Computed values

Compound  Space group  Case  Theory  Remark  Result  experimental value
ordered Ge0.25Si0.75O2  Pmmm, #47  +2.4% (001) biaxial strain  PET-OMAD-S+D3(BJ) (machine-learned potential)  -  volume 8 Å³ per atom  -
Ba3HfO5  I4/mcm, #140  -  SevenNet-l3i5 (machine-learned potential)  -  shear modulus (Hill average) 28.78 GPa; Young's modulus (Hill average) 73.92 GPa; elastic constant C11 90.68 GPa; elastic constant C12 24.92 GPa; elastic constant C13 46.31 GPa; elastic constant C33 107.2 GPa  -
Mg2AsI  P3m1, #156  -1.5% (10-10) biaxial strain  DFT (r2SCAN)  -  calculated smallest direct gap 2.383 eV  -
ordered GaP0.5As0.5  P3m1, #156  +0.8% (0001) biaxial strain  HSE06@PBE  -  calculated smallest direct gap 1.480 eV  GaP0.5As0.5 (alloy, F-43m): smallest direct gap 2.04 eV (polycrystal, 1e+17 carriers per cm³, 300 K, electroreflectance)
ScCl3  P6_3/m, #176  -  rev-vdW-DF2  doubtful: it includes the strain energy of another functional's geometry  formation energy -2.3 eV per atom  ScCl3 (R-3): formation enthalpy -2.4 eV/atom (298 K)
FeZnMn4O8  F-43m, #216  -  PBE+U  -  formation energy -1.9 eV per atom  -
CaCr7O12  Im-3, #204  -  PBE+U  -  calculated gap between filled and empty bands at the mesh's k-points, which can be wider than the band gap (0 if under 0.1 eV) 0.00 eV  -
L12 PtAu3  -  [111] axis strained uniaxially by -0.5%  EAM (force field)  -  energy relative to the unstrained cell 0.206 meV/atom; uniaxial stress, positive in tension -0.764 GPa  -
W3Ge2Si4  Fmm2, #42  [010] axis strained uniaxially by +1.2%  SevenNet-l3i5 (machine-learned potential)  -  volume 14 Å³ per atom  -
CaF2  Fm-3m, #225  -3% (001) biaxial strain  DFT (PBEsol)  -  static dielectric constant 7  unstrained CaF2 (fluorite, Fm-3m): static permittivity 6.7 (293 K)
Li8SrCaB4O12  P2/m  +4.5% shear strain between [001] and [010]  MACE-MPA-0 (machine-learned potential)  -  energy relative to the unstrained cell 2.043 meV/atom; shear stress 1.359 GPa  -
TaNbO5  Pmc21  -  DFT (PBEsol)  -  volume 17 Å³ per atom  -
NaAlO2  R-3m, #166  -  DFT (PBE)  -  lowest optical phonon at the zone centre (negative if imaginary) -161.2 cm⁻¹; mean electronic relative permittivity 3.524  -
WNbAl10  P312  -  SevenNet-l3i5 (machine-learned potential)  -  elastic constant C44 43.15 GPa  -
Mg5Zn2O7  C2/m  -  DFT (PBEsol)  -  volume 9 Å³ per atom  -
GeSc2STe3  -  two-dimensional crystal  DFT (LDA)  -  mean distance to the nearest neighbour 2.699 Å; height between the outermost atoms 10.49 Å; lattice constant a 3.903 Å; mean distance from the Sc site to its 6 nearest neighbours 2.791 Å  -
VWO5  I4mm, #107  -  DFT (PBEsol)  -  density of states within about 0.2 eV of the Fermi level 0.312 states/eV per atom  -
HfPtSSe3  -  sheet  DFT (PBE)  doubtful  ionization energy 5.4 eV  -
beta-Ge3N4  P63/m  +1% uniaxial strain along [0001]  DFT (PBE)  -  energy relative to the unstrained cell 1.324 meV/atom; uniaxial stress, positive in tension 3.454 GPa  -
Si4Ge3C  P-43m  -1.5% uniaxial strain along [111]  GFN1-xTB (tight binding)  -  volume 19 Å³ per atom  -
ordered W0.25Mo0.75Se2  Imm2, #44  -  PBE+D3(BJ)  -  volume 20 Å³ per atom  -
A15 V3Au  Pm-3n, #223  -  MACE-MPA-0 (machine-learned potential)  -  formation energy 0.0 eV per atom  -
L21 Co2FeAl  -  [001] axis strained uniaxially by +1.5%  WC  -  mean Fermi velocity 6.157 10⁵ m/s; largest spin moment on one atom 2.761 μB  CoFe0.5Al0.5 (Pm-3m): ordered moment 2.68 μB (film, 10 nm, for Fe, 300 K, XMCD sum rules)
TiTaNbAl9  Fmm2  -  WC  -  density of states within about 0.4 eV of the Fermi level 0.269 states/eV per atom  -
Bi4Sb2Te9  -  two-dimensional crystal, -0.5% in-plane biaxial strain  DFT (PBEsol)  -  electron affinity 4.3 eV  -
CsYO2  P6_3/mmc, #194  -  DFT (PBEsol)  -  hole mass (harmonic mean over directions) 1.047 m_e  -
ordered Zr0.25Ti0.75O2  Immm, #71  +2% (001) biaxial strain  DFT (r2SCAN)  -  calculated smallest direct gap 2.399 eV  -
RuNiGe2  P2_1, #4  under 8 GPa pressure  DFT (PBE)  -  lattice constant a 4.699 Å; lattice constant b 4.755 Å; lattice constant c 4.731 Å; density 9.583 g/cm³; mean distance to the nearest neighbour 2.431 Å; shortest distance from Ru to its first shell of neighbours 2.437 Å  -
TiNbGa2  Pmmm  -0.75% biaxial strain in the (001) plane  DFT (LDA)  -  lowest optical phonon at the zone centre (negative if imaginary) 96.07 cm⁻¹  -
TiWO5  Amm2, #38  -  revPBE  doubtful: it includes the strain energy of another functional's geometry  formation energy -2.3 eV per atom  -
B2 CoFe  -  [110] axis strained uniaxially by -3%  DFT (PBE)  -  lowest optical phonon at the zone centre (negative if imaginary) 233.8 cm⁻¹  -
MoSeTe  -  two-dimensional crystal, +1.5% in-plane biaxial strain  DFT (PBE)  -  calculated band gap 0.0 eV  -